Calculated properties

Li₃La (P4/mmm) was studied in SCAN, where its electronic DOS in a window of about ±0.2 eV centered on the Fermi energy equals 1.432 states/eV per atom, its average vF equals 1.814 10⁵ m/s and its energy relative to the Fm3̄m phase equals 78.50 meV/atom. Within PBE, Ta₂Si₃C₅ (P3m1) is found to have a ΔHf of -0.04 eV/atom. Within PBE, Li2NbBiO6 (R3) (R3 order with 23% unlike pairs) (remark: doubtful: it includes the strain energy of another functional's geometry) is found to have an energy relative to the R3 ordering with 46% unlike pairs of 74.27 meV/atom. Within PBE, AgCuMn₂As₂ (Pm) (-1.5% uniaxial strain parallel to [100]) is found to have a d_max from As to its first coordination shell of 2.860 angstrom and a strain averaged over the two transverse directions of 0.451 %. Within PBE, Si₂GeO₆ (C222) ((001)-plane biaxial strain: +2%) (remark: doubtful) is found to have a directionally averaged hole effective mass (harmonic mean) of 2.857 m0 and an E_strained − E_unstrained of 4.059 meV/atom. Within PET-MAD-S 1.6 (machine-learned potential), hcp Ag (remark: without LO-TO splitting) is found to have a highest optical phonon frequency at Γ of 161 cm^-1. Within PBE, ZrTaHf2N4 (R-3m) is found to have an electronic DOS in a window of about ±0.2 eV centered on the Fermi energy of 0.352 states/eV per atom. Within PBE+D3(BJ), Ge2S3Se (P3m1) is found to have an incompressibility of 40 GPa. TaNbP₂ (Imm2) was studied in PBE (remark: doubtful), where its polycrystalline shear modulus in the Voigt-Reuss-Hill approximation equals 110.0 GPa, its Young's modulus (Voigt–Reuss–Hill average) equals 278.2 GPa, its νH equals 0.265, its longitudinal sound velocity vl (polycrystalline) equals 6.266 km s⁻¹, its transverse sound velocity vt of the polycrystalline aggregate equals 3.546 km s⁻¹ and its elastic Debye temperature θD equals 466.6 K. MoGeHf (I4mm) was studied in LAK (remark: doubtful: it includes the strain energy of another functional's geometry), where its ΔHf equals -0.25 eV/atom. MoPt₂ (Immm) was studied in PBEsol, where its electronic DOS in a window of about ±0.2 eV centered on the Fermi energy equals 0.598 states/eV per atom and its average vF equals 5.390 10⁵ m/s. MnFePtNi (Pmmm) was studied in PBE (remark: not the ground state), where its net magnetization equals 1.37 μB/atom. AgBiTa₄O₁₂ (P1̄) was studied in SevenNet-0 (machine-learned potential), where its atomic volume equals 18.6 Å³/atom. fcc Co was studied in RPBE, where its electronic DOS in a window of about ±0.2 eV centered on the Fermi energy equals 1.192 states/eV per atom, its average vF equals 3.683 10⁵ m/s, its spin polarization P close to the Fermi level equals -74.38 % and its max. atomic spin moment ms equals 1.694 μ_B. When Co (cubic close-packed (fcc), nanocrystalline, Fm-3m) is measured, the ordered moment is 1.8 μB (film, 21.6 nm, for Co, 300 K, SQUID magnetometry). Within mBJ, AlGa₂P₃ (I4̄m2) ((001)-plane biaxial strain: +3%) is found to have a directionally averaged hole effective mass (harmonic mean) of 0.331 m0. Within HSE06@PBE, Ga₇AlP₃As₅ (Cm) (-1.5% uniaxial strain parallel to [001]) is found to have a computed Eg of 1.47 eV. Within PBE, h-ScN (starting from the P63/mmc structure) is found to have an elastic stiffness constant C33 of 345.1 GPa, an elastic stiffness constant C44 of 130.2 GPa, a νH of 0.310, a longitudinal sound velocity vl (polycrystalline) of 8.394 km s⁻¹, a transverse sound velocity vt of the polycrystalline aggregate of 4.402 km s⁻¹ and an elastic Debye temperature θD of 614.3 K. When ScN (Fm-3m) is measured, the Debye temperature is 721 K. Within PBEsol, CdSn₂O₃ (C2/m) (+1.2% uniaxial strain parallel to [010]) is found to have a computed Eg of 1.07 eV. Within RPBE+D3, epsilon-InSe ((0001)-plane biaxial strain: -2.4%) is found to have an E_strained − E_unstrained of 8.388 meV/atom and a mean in-plane stress σ∥ (positive = tensile) of -1.881 GPa. Cu₂AuCl₃ (P3̄m1) was studied in PBEsol, where its crystal density equals 6.967 g/cm3, its mean nearest-neighbour distance equals 2.503 angstrom, its unit-cell parameter a equals 3.396 angstrom, its lattice parameter c equals 10.27 angstrom and its mean distance between the copper site and the 6 closest atoms equals 2.467 angstrom. A nanosheet of SnBiSbTe₄ (uniaxial ΔL/L0 = +3% along the in-plane direction orthogonal to a shortest lattice vector) was studied in PBEsol, where its CBM effective mass equals 0.11 m0. Within PBEsol, ZnCdSn2O6 (R3) is found to have an atomic volume of 12.2 Å³/atom. ScFeS₃ (Pm3̄m) was studied in r2SCAN (remark: doubtful), where its net magnetization equals 0.57 μB/atom. CuSn4AuBi4 (C2) (+0.8% biaxial strain in the (001) plane) was studied in PBE+D3(BJ), where its electronic DOS in a window of about ±0.2 eV centered on the Fermi energy equals 0.515 states/eV per atom.